First-principles data

Measurements on GaP (F-43m) find a volume of 20.24 Å³/atom (diffraction). Calculations on zinc blende GaP with vdW-DF2 yield a volume of 22.7 Å³ per atom.
With PBE, we obtain for ordered PbHf0.5Ti0.5O3 (Pmm2) (remark: doubtful) a direction-averaged hole mass mh (harmonic mean) of 0.557 m_e.
Calculations on CaCl2Cs2H2 (P4/mmm) with PBE+D3(BJ) (remark: doubtful: the cell is unstable against strain in DFT) yield an elastic stiffness coefficient c11 of 36.15 GPa, an elastic stiffness coefficient c12 of 19.92 GPa, an elastic stiffness coefficient c13 of -0.38 GPa, an elastic stiffness coefficient c33 of 10.50 GPa and an elastic stiffness coefficient c44 of -5.65 GPa.
With PBE, we obtain for Ge2STe (Cm) (-1% biaxial strain in the (100) plane) (remark: doubtful) a direction-averaged hole mass mh (harmonic mean) of 0.086 m_e.
Experimentally, unstrained YZn (Pm-3m) has a volume of 22.90 Å³/atom (diffraction). With r2SCAN, we obtain for B2 YZn ((111) in-plane biaxial strain of -2%) a volume of 22.0 Å³ per atom.
With SevenNet-0 (machine-learned potential), we obtain for GeHfO8SiSn (I-4m2) (remark: without LO-TO splitting) a highest-frequency Γ mode without LO–TO splitting of 934 1/cm.
With PBEsol, we obtain for Hf2WMo3N6 (P3m1) (-0.75% biaxial strain in the (0001) plane) a mean density of states in a window of roughly ±0.4 eV centred on EF of 0.343 states/eV per atom, a strain energy per atom of 2.437 meV/atom and an average in-plane stress (σxx + σyy)/2 (tensile > 0) of -5.006 GPa.
Calculations on Zr3InN4 (Pm-3m) with PBE yield a calculated electronic band gap of 0.00 eV.
Experimentally, unstrained LaAlO3 (rhombohedral perovskite, R-3c) has a band gap of 5.5 eV (single crystal, 300 K, VUV optical absorption). Calculations on cubic LaAlO3 (Pm-3m) (+3% biaxial strain in the (110) plane) with HSE06@PBE yield a calculated electronic band gap of 4.77 eV.
With PBE, we obtain for FeMn (P4/mmm) (+2.4% [001] uniaxial strain) (remark: doubtful) a volume of 10.6 Å³ per atom.
Calculations on ordered Mg0.5Zn0.5O (Pmn2_1) with WC yield an E_f of -2.14 eV/atom.
Calculations on Al4C6Hf3 (R-3m) ((0001) in-plane biaxial strain of +1.5%) with PBEsol yield a strain energy per atom of 8.029 meV/atom and an average in-plane stress (σxx + σyy)/2 (tensile > 0) of 7.085 GPa.
With PET-OMat-S (machine-learned potential), we obtain for Mo3N4Zr (P-3m1) (under an applied pressure of 6 GPa) a volume of 10.4 Å³ per atom.
Calculations on ordered ZnS0.5Se0.5 (P-4m2) with PBEsol yield a frequency of the lowest Γ-point optical mode (negative values denote imaginary frequencies) of 69.73 1/cm.
Calculations on Pb3ZrTi2O9 (Pmm2) with PBE yield a volume of 14.4 Å³ per atom.
Calculations on Ag4NaSn2 (R-3m) with PBEsol yield a calculated electronic band gap of 0.00 eV.
Calculations on 1T-NbTe2 (P-3m1) with PBE+D3(BJ) yield a frequency of the lowest Γ-point optical mode (negative values denote imaginary frequencies) of 112.5 1/cm.
As measured, unstrained SSr (NaCl structure, Fm-3m) has a smallest direct gap of 4.83 eV (2 K, at X). With GW (G₀W₀@PBE), we obtain for SSr (Fm-3m) (using the SrSe cell parameters) a calculated direct band gap of 4.602 eV.
Calculations on Cd4Pt3 (C2/m) with optB86b-vdW yield a calculated electronic band gap of 0.00 eV.
With PBEsol, we obtain for ordered Na0.5Li0.5CuSe (P4mm) (+1.5% [001] uniaxial strain) a calculated direct band gap of 0.289 eV.
With PBE+D3(BJ), we obtain for ordered Mo0.25W0.75S2 (R3m) ((0001) in-plane biaxial strain of -2.25%, no out-of-plane cell relaxation) a static k value of 12.2.
With PBE+D3(BJ), we obtain for ordered WSe1.25Te0.75 (P3m1) ((0001) in-plane biaxial strain of -2.4%) a volume of 20.6 Å³ per atom.
Calculations on C3GePb4 (P3m1) with optB88-vdW yield a mean density of states in a window of roughly ±0.2 eV centred on EF of 0.305 states/eV per atom.
With LDA, we obtain for Si4C3Ge (P3m1) (remark: doubtful: it includes the strain energy of another functional's geometry) an E_f of 0.08 eV/atom.